Calculated properties

HSE06 run on Zn2STe (space group P3m1), (11-20) surface, 6.1 Å film finished: computed smallest direct gap = 3.176 eV
PBE+D3 run on CsPbCl2Br perovskite (space group #123) finished: volume = 38.9 Å³ per atom
MACE-MPA-0 (machine-learned potential) run on ordered Cd0.5Hg0.5IrO3 (space group #38) finished: volume = 12.2 Å³ per atom
r2SCAN+D3(BJ) run on W3S4Se2 (space group #8), isolated sheet, 1 monolayer (remark: doubtful) finished: ionization energy = 5.44 eV
PBE run on sudburyite (PdSb), (10-10) surface, 10.7 Å slab finished: computed band gap = 0.00 eV; vs experimental value: bulk PdSb (B8_1, P63/mmc): band gap 0 eV (a metal, no gap)
rev-vdW-DF2 run on ordered WS0.5Te1.5 (space group #156), I_S, site fraction 1/4 finished: lattice constant a = 3.465 Å, lattice constant c = 13.89 Å, mean distance from the doped site to its 3 nearest neighbours = 2.790 Å, change in volume per atom = 3.179 %
r2SCAN run on CoNiGeSi (space group Pmm2), (110) surface, 6.7 Å film finished: surface energy = 1.09 J/m²
HSE06@PBE run on GaAlS3 (space group C2/m), (100) surface, 22.7 Å film finished: computed smallest direct gap = 1.854 eV
r2SCAN run on TaSnSe4, isolated sheet finished: lattice constant a = 3.672 Å, lattice constant b = 6.772 Å, mean distance to the nearest neighbour = 2.621 Å, height between the outermost atoms = 3.089 Å, mean distance from Se to its 3 nearest neighbours = 2.678 Å
LDA run on In3Al2GaSe6 (space group #8) (remark: doubtful: it includes the strain energy of another functional's geometry) finished: formation energy = -0.52 eV per atom
r2SCAN run on NaCdSb (space group #62), Te_Sb, 25% Te doping finished: lattice constant a = 7.837 Å, lattice constant b = 4.697 Å, lattice constant c = 8.901 Å, mean distance from the doped site to its 9 nearest neighbours = 3.243 Å, change in volume per atom = 1.531 %
PBEsol run on YPt5 (space group #191) finished: density of states within about 0.4 eV of the Fermi level = 0.655 states/eV per atom
PBEsol run on TiB (space group Pnma), Hf substituting for Ti, 1 in 16 finished: substitution energy = 0.52 eV
r2SCAN run on ThCo2Si2 (space group #139), (100) surface, 4.0 Å slab finished: density of states within about 0.2 eV of the Fermi level = 0.416 states/eV per atom, largest spin moment on one atom = 0.000 μB
PBEsol run on SnSi2S5O (space group #1) finished: density = 2.971 g/cm³, mean distance to the nearest neighbour = 2.003 Å, lattice constant a = 5.471 Å, lattice constant b = 5.983 Å, lattice constant c = 6.733 Å, mean distance from O to its nearest neighbour = 1.651 Å
PBEsol run on ordered Ti1.5Zr1.5N2 (space group #8) finished: mean distance from Ti to its 3 nearest neighbours = 2.079 Å
optB88-vdW run on 1T-Nb2CS2 (space group #164), isolated sheet, 1 monolayer finished: work function = 5.81 eV
PBEsol run on IrWO5 (space group #38) finished: density of states within about 0.4 eV of the Fermi level = 0.269 states/eV per atom
WC run on B3 BeS, (110) surface, 5.2 Å slab finished: ionization energy = 6.33 eV
GFN1-xTB (tight binding) run on SnSi5C6 (space group #156) finished: elastic constant C13 = 82.40 GPa, elastic constant C33 = 425.4 GPa, elastic constant C44 = 96.86 GPa
PBE run on ordered Ga0.8Al0.2As0.3P0.1Sb0.6 (space group #1) finished: mean distance from P to its 4 nearest neighbours = 2.444 Å
SevenNet-l3i5 (machine-learned potential) run on ordered Ga0.5Al1.5O3 (space group #146), neutral Li_i, 40 atoms per supercell, pure elements as reference finished: formation energy = 0.54 eV
HSE06+D3(BJ)-ATM run on ordered W0.5Mo0.5Se2 (space group #59), isolated sheet, 2-layer stack finished: computed band gap = 1.68 eV; vs experimental value: W0.5Mo0.5Se2 (monolayer, P63/mmc): optical gap 1.57 eV (monolayer, 300 K, photoluminescence)
PBEsol run on Si3CGe2 (space group #119), (100) surface, 5.4 Å slab finished: surface energy = 1.10 J/m²
LAK run on IrSbS (space group Pmn21) (remark: doubtful: it includes the strain energy of another functional's geometry) finished: formation energy = -0.52 eV per atom
rev-vdW-DF2 run on PbBr2 (space group #186), isolated sheet, 4-layer stack (remark: doubtful) finished: electron affinity = 4.49 eV
PET-OMat-S+D3(BJ) (machine-learned potential) run on MoW3S8 (space group Imm2), neutral S vacancy (site 1 of 4), 24-atom cell, from the pure elements finished: formation energy = 3.56 eV
PBE run on ordered Hf0.5Zr0.5N (space group #123), neutral Va_Hf, referenced to the elemental phases, 32 atoms per supercell, biaxial ε∥ = +1% in (001) (remark: doubtful: it includes the strain energy of another functional's geometry) finished: formation energy = 2.25 eV
MACE-MPA-0 (machine-learned potential) run on Li2O (space group Fm-3m) finished: volume = 8.4 Å³ per atom; vs experimental value: volume 8.26 Å³/atom (diffraction)
r2SCAN run on TiNb3C2N2 (space group P-6m2) finished: volume = 10.7 Å³ per atom
PBEsol run on PtO2 (space group P63mc) finished: computed band gap = 1.23 eV; vs experimental value: PtO2 (P-3m1): band gap 1.8 eV (nanostructure, quoted from Jin et al.)
WC run on ordered Sn0.5Ge0.5Te (space group #123), (110) surface, 6.1 Å slab finished: computed smallest direct gap = 0.502 eV